Computed values

When intermetallic Rh2PtNi (P3m1, No. 156) is calculated with PET-OMat-S (machine-learned potential), the incompressibility is 227 GPa.
When LaPIn2O6 (P-3m1) is calculated with MACE-MPA-0+D3(BJ) (machine-learned potential), the mean atomic volume is 14 Å³ per atom.
We ran DFT (PBEsol) on C1 O2 Ti2 (I-4m2, No. 119) (pressure: 3 GPa) (remark: without LO-TO splitting) and found that its top zone-centre optical mode is 728 cm^-1.
We ran DFT (r2SCAN) on strontium manganese arsenide (SrMn2As2) (P-3m1, No. 164) (FM) and found that its magnetic moment is 1.3 Bohr magnetons per atom.
When TiO2(B) (C2/m) (+3% biaxial strain in the (001) plane, other dimensions held) is calculated with rigid-ion Morse (force field) (remark: doubtful: it relaxed to a cell whose proportions differ from the given one's by over 8%), the strain energy is 28.34 meV/atom and the mean biaxial stress (tension positive) is 11.29 GPa.
When iron oxide (FeO) (P42/mmc, No. 131) is calculated with optB88-vdW (remark: not the ground state), the N(E) within ~0.2 eV of EF is 0.994 states/eV per atom, the average vF is 1.626 10⁵ m/s, the electron spin polarization in an energy window around EF is -68.22 % and the largest local spin magnetic moment μ_spin is 2.085 μB. As measured, FeO (Fm-3m) has an ordered moment of 4.03 μB (for Fe, for the composition Fe₀.₉₉O, at 8 K, by neutron diffraction, on a powder).
We ran PBE+D3(BJ) on rock-salt SiC (Fm-3m) and found that its N(E) within ~0.2 eV of EF is 0.145 states/eV per atom.
When tin tungsten oxide (SnWO5) (Amm2, No. 38) is calculated with DFT (PBEsol), the unit-cell parameter a is 3.808 Å, the lattice constant b is 3.793 Å, the cell length c is 13.55 Å, the calculated density is 6.491 g/cm³ and the mean nearest-neighbour distance is 1.897 Å.
We ran rev-vdW-DF2 on Mn1 O4 Se1 (Cmcm, No. 63) and found that its formation energy from the elements is -1.0 eV per atom.
We ran DFT (PBE) on scandium indium nitride (Sc3InN4) (R-3m, No. 166) (+1.2% [1-100] uniaxial strain) and found that its unit-cell parameter a is 3.261 Å, its cell length c is 31.33 Å, its calculated density is 5.317 g/cm³, its mean nearest-neighbour distance is 2.265 Å, its shortest N–neighbor distance in the first coordination shell is 2.246 Å and its largest N–ligand distance in the first coordination shell is 2.351 Å.
When zirconium tin sulfide (ZrSn3S8) (R-3m, No. 166) is calculated with RPBE, the formation energy from the elements is -0.7 eV per atom.
We ran PBE+D3(BJ) on H1 Na1 S1 (P21/m, No. 11) and found that its mean atomic volume is 16 Å³ per atom.